DFT results

Task: estimate the PET-MAD-S 1.6 (machine-learned potential) result for HfZr6CN6 (Cm) (biaxially strained by -0.75% in the (100) plane).
Answer: volume 12.1 Å³ per atom

Q: What does PET-MAD-S 1.6 (machine-learned potential) give for AlB2-type YB2 (P6/mmm) (-3% uniaxial strain along [11-20], other dimensions held)?
A: The energy relative to the unstrained structure is 11.55 meV per atom and the uniaxial normal stress (compression negative) is -10.33 GPa.

Q: What does DFT-PBEsol give for alpha-Ga2O3 (R-3c) (+1.5% uniaxial strain along [1-100], other dimensions held)?
A: The energy relative to the unstrained structure is 2.365 meV per atom and the uniaxial normal stress (compression negative) is 5.524 GPa.

Q: What does optB88-vdW give for Ta2WCN2 (P3m1) (remark: doubtful: it includes the strain energy of another functional's geometry)?
A: The formation energy from the elements is -1.07 eV/atom.

Task: estimate the vdW-DF result for InGa5N6 (P3m1).
Answer: calculated minimum direct band gap 0.601 eV

Q: What does DFT-r2SCAN give for ZrTiN2O (Cc)?
A: The harmonic mean of the directional hole effective masses is 1.497 mₑ.

Q: What does PET-OMat-S (machine-learned potential) give for PdMnS2 (Pmm2) (remark: not the ground state)?
A: The bulk elastic modulus is 54 GPa.

Q: What does TPSS give for D023 ZrAl3 (I4/mmm)?
A: The volume is 17.2 Å³ per atom.
Measurements on it find a volume of 17.28 Å³/atom (diffraction).

Task: estimate the DFT-PBE result for HfSnCl8 (P2) (remark: doubtful).
Answer: average electron effective mass 3.00 mₑ

Q: What does r2SCAN+rVV10 give for NiFe2 (Fm-3m)?
A: The calculated bandgap is 0.00 eV.

Task: estimate the PBE0@PBE result for W3MoO12 (Amm2) (+2.4% [010] uniaxial strain, lateral dimensions fixed).
Answer: calculated bandgap 2.56 eV

Q: What does MACE-MPA-0 (machine-learned potential) give for Ba2ZrSnSe6 (P4/mmm)?
A: The volume is 30.4 Å³ per atom.